Calculations on Co2 Sc2 Ta1 [Immm, orthorhombic] with r²SCAN with spin–orbit coupling yield an orbital moment μL of Sc for spins parallel to the a axis of -0.006 μB, an orbital moment μL of Co for spins parallel to the a axis of 0.026 μB, an orbital magnetic moment of scandium with spins along c of -0.003 μB and an orbital magnetic moment of cobalt with spins along c of 0.021 μB.

With r²SCAN, we obtain for In7 Ir1 O8 Ta1 [F-43m, cubic] a total magnetic moment per atom of 0.0 μB per atom.

With r²SCAN, we obtain for the 197Au nuclear gamma resonance (NGR) spectrum of Au2 C1 N1 V4 [P-3m1, trigonal] a quadrupole splitting ΔEQ of Au of -2.22 mm/s, an EFG Vzz (Au) of -21.0 ×10²¹ V/m² and an EFG asymmetry parameter η at the Au site of 0.00.

Calculations on Ca1 Pt4 Si2 [P4_2/mnm, tetragonal] with r²SCAN yield an EFG Vzz (Pt) of -8.99 ×10²¹ V/m² and an EFG asymmetry parameter η at the Pt site of 0.34.

Calculations on Al5 Ce1 Cu2 [Immm, orthorhombic] with r²SCAN yield a lightness (L*) of 83, a redness (a*) of -1, a CIELAB yellow-blue coordinate b* of 0.00 and a CIE 1976 a,b chroma of 1.

Calculations on C10H4I2 [P2_1/c, monoclinic] with r²SCAN+rVV10 yield an average QTAIM charge of H of 0.05 e.

Calculations on Ag1 Au1 La1 [Immm, orthorhombic] with r²SCAN yield an EFG Vzz (Au) of 31.3 ×10²¹ V/m², an EFG asymmetry parameter η at the Au site of 0.09, a modulus of the gold nuclear quadrupole coupling e²Qq/h of 414 MHz and a highest-frequency Au NQR line of 207 MHz.

With r²SCAN+rVV10, we obtain for La5AuSe4 [Immm] an EFG Vzz (Au) of -23.4 ×10²¹ V/m², an EFG asymmetry parameter η at the Au site of 0.67, a modulus of the gold nuclear quadrupole coupling e²Qq/h of 309 MHz and a highest-frequency Au NQR line of 165 MHz.

Calculations on HgAsP [C2] with r²SCAN+rVV10 yield a vib. free energy (50 K) of 26 meV atom⁻¹, a vib. free energy (100 K) of 19 meV atom⁻¹, a vib. free energy (200 K) of -9 meV atom⁻¹, a vib. free energy (298 K) of -48 meV atom⁻¹, a vib. free energy (600 K) of -209 meV atom⁻¹ and a vib. free energy (1000 K) of -482 meV atom⁻¹.

With r²SCAN with HSE06 band edges, we obtain for a Fe dopant on a Sr site (Fe_Sr) in NaCl-type strontia a (-/0) acceptor level below the conduction band of 0.40 eV.

Calculations on ZnInCrS4 [Imma] with r²SCAN with spin–orbit coupling yield an orbital moment μL of Cr for spins parallel to the a axis of -0.018 μB and an orbital magnetic moment of chromium with spins along c of -0.018 μB.

With r²SCAN, we obtain for Ge2 Ni1 Pt1 Sr1 [I-4m2, tetragonal] an EFG Vzz (Pt) of 2.35 ×10²¹ V/m², an EFG asymmetry parameter η at the Pt site of 0.00 and an EFG asymmetry parameter η at the Ge site of 0.05.

With r²SCAN, we obtain for C6 Cs2 Li1 Mn1 N6 [C2/m, monoclinic] a net magnetization of 0.079 T.

Experiment gives PtSb2 (Pa-3) a formation enthalpy of -161 kJ/mol, or -0.556 eV per atom (at 298 K, by direct synthesis calorimetry). With revTPSS, we obtain for geversite (platinum diantimonide) a formation energy from the elements of -0.5 eV per atom.

Calculations on orthorhombic distrontium silicide [Pnma, orthorhombic] with r²SCAN with spin–orbit coupling (remark: The undoped crystal's own electrons and holes change the coefficient by 10 μV/K or more up to 10¹⁸ per cm³ at 600 K and up to 10¹⁹ at 900 K, and the second set's often at heavier doping and lower temperature too. Those values, of which some even have their sign reversed, hang on the gap, and on giving electrons and holes the same relaxation time. r2SCAN usually makes a gap too narrow) yield an intrinsic carrier concentration ni at T = 300 K of 7.7e+13 cm⁻³.

Calculations on Ba1 Ir1 Zr1 [P4/nmm, tetragonal] with r²SCAN yield an EFG Vzz (Ir) of 1.76 ×10²¹ V/m², an EFG asymmetry parameter η at the Ir site of 0.00, a modulus of the iridium nuclear quadrupole coupling e²Qq/h of 34.7 MHz and a highest-frequency Ir NQR line of 17.3 MHz.

Calculations on the 197Au nuclear gamma resonance (NGR) spectrum of Ag9 Au2 Ba3 [Immm, orthorhombic] with r²SCAN yield a quadrupole splitting ΔEQ of Au of 1.96 mm/s, an EFG Vzz (Au) of 18.5 ×10²¹ V/m² and an EFG asymmetry parameter η at the Au site of 0.14.

With r²SCAN+rVV10 with HSE06 band edges, we obtain for the monoclinic HfSe3 (001)/cubic PoO2 (110) interface (remark: this method missed its lab check) a conduction-band edge of the film above that of the substrate of -1.07 eV.

Calculations on amorphous Bi–Si–Nb–O (25.3 at.% Bi, 5.9 at.% Si, 5.5 at.% Nb and 63.4 at.% O) with r²SCAN (remark: a learned potential made the glass) yield a static dielectric constant of 26.616.

With r²SCAN, we obtain for Cu1 Ge4 La2 Pt1 [Amm2, orthorhombic] an EFG Vzz (Pt) of 3.76 ×10²¹ V/m² and an EFG asymmetry parameter η at the Pt site of 0.17.

Calculations on Au1 Ba2 Pd3 Sn4 [P-4m2, tetragonal] with r²SCAN yield a modulus of the gold nuclear quadrupole coupling e²Qq/h of 78.3 MHz and a highest-frequency Au NQR line of 39.2 MHz.

With r²SCAN+rVV10 with HSE06 band edges, we obtain for TaN (10-10) [P-62m]/cubic AlAs (110) (remark: this method failed a lab check: a barrier's change between two metals on one substrate) an Ec − EF at the interface of 0.75 eV and an EF − Ev at the interface of 1.23 eV.

Experimentally, CeOCl (P4/nmm) has a band gap of 3.05 eV (optical). With HSE, we obtain for CeOCl (cerium oxychloride) [P4/nmm, tetragonal] a computed energy gap of 3.2 eV.

Calculations on a Pt (001)/Si3N4 (10−10) (α-silicon nitride type) stack with r²SCAN+rVV10 with HSE06 band edges yield an Ec − EF at the interface of 4.52 eV.